* tetragonal ordered LiAl₀.₅In₀.₅Te₂ in I4̄, #82: DFT-PBEsol enthalpy of formation -0.62 eV atom⁻¹
* TiW2 in C2/m: PET-MAD-S 1.6 (machine-learned potential) enthalpy of formation -0.13 eV atom⁻¹
* tetragonal ordered Hf₀.₅Ti₀.₅O₂ in I4₁md, #109: DFT-PBE (remark: doubtful: it includes the strain energy of another functional's geometry) enthalpy of formation -3.28 eV atom⁻¹; vs experiment: HfTiO4 (orthorhombic alpha-PbO2 type, disordered, Pbcn): formation enthalpy = -2034 kJ/mol (powder, 298 K, oxide-melt solution calorimetry with tabulated oxide enthalpies)
* tetragonal NiMo in P4/nmm, #129: DFT-PBEsol (remark: doubtful: it includes the strain energy of another functional's geometry) enthalpy of formation 0.08 eV atom⁻¹
* monoclinic Tl₃NSe₂S in Cm, #8: DFT (LDA) (remark: doubtful: it relaxed to a cell whose proportions differ from the given one's by over 8%) enthalpy of formation 0.02 eV atom⁻¹
* orthorhombic PbSrGeO₄ in P2₁2₁2₁, #19: DFT-PBE enthalpy of formation -1.98 eV atom⁻¹
* orthorhombic MnSeO₄ in Cmcm, #63: DFT-PBE enthalpy of formation -0.94 eV atom⁻¹
* hexagonal ordered Hf₀.₅Zr₀.₅ in P6̄m2, #187: DFT (LDA) (remark: doubtful: it includes the strain energy of another functional's geometry) enthalpy of formation 0.05 eV atom⁻¹
* NaNbSe2 in P63/mmc: PET-OMAD-S+D3(BJ) (machine-learned potential) enthalpy of formation -1.06 eV atom⁻¹
* monoclinic SnTaS₄ in P2/m, #10: DFT (LDA) enthalpy of formation -0.80 eV atom⁻¹
* In2SeS in R3m: PET-OMAD-S+D3(BJ) (machine-learned potential) enthalpy of formation -0.50 eV atom⁻¹
* tetragonal Cr₂MoNbN₂ in P4mm, #99: DFT-PBE enthalpy of formation -0.52 eV atom⁻¹
* hexagonal CdIrLa in P6̄2m, #189: DFT-r2SCAN enthalpy of formation -0.58 eV atom⁻¹
* TiPdSi2 in Pmn21: PET-MAD-S 1.6 (machine-learned potential) enthalpy of formation -0.51 eV atom⁻¹
* Hf2ZrTi2N5 in C2/m: DFT-PBE (remark: doubtful: it includes the strain energy of another functional's geometry) enthalpy of formation -1.93 eV atom⁻¹
* hexagonal Cr₃Ag₂S₆Te in P6̄2m, #189: DFT-r2SCAN (remark: doubtful: it includes the strain energy of another functional's geometry) enthalpy of formation -0.44 eV atom⁻¹
* CoAgAl2 in P4/mmm: MACE-MPA-0 (machine-learned potential) enthalpy of formation -0.33 eV atom⁻¹
* ordered TiSnTe₀.₅S₁.₅Se₂, nanosheet: MACE-MPA-0 (machine-learned potential) enthalpy of formation -0.69 eV atom⁻¹
* trigonal Na₃S₂O in P3, #143: DFT-PBE enthalpy of formation -1.08 eV atom⁻¹
* α-GeS: DFT-r2SCAN (remark: doubtful: it includes the strain energy of another functional's geometry) enthalpy of formation -0.25 eV atom⁻¹; vs experiment: formation enthalpy = -69 kJ/mol (298 K)
* orthorhombic Sn₇La₃ in Cmmm, #65: PET-OMat-S (machine-learned potential) enthalpy of formation -0.66 eV atom⁻¹
* monoclinic ZrHf₂S₄Se₂ in Cm, #8: r2SCAN+D3(BJ) enthalpy of formation -1.78 eV atom⁻¹
* trigonal Si₄Ge₂CSn in P3m1, #156: DFT-PBEsol enthalpy of formation 0.41 eV atom⁻¹
* orthorhombic ordered FeSe₀.₂₅Te₀.₇₅ in Amm2, #38: PBE+D3(BJ) enthalpy of formation -0.10 eV atom⁻¹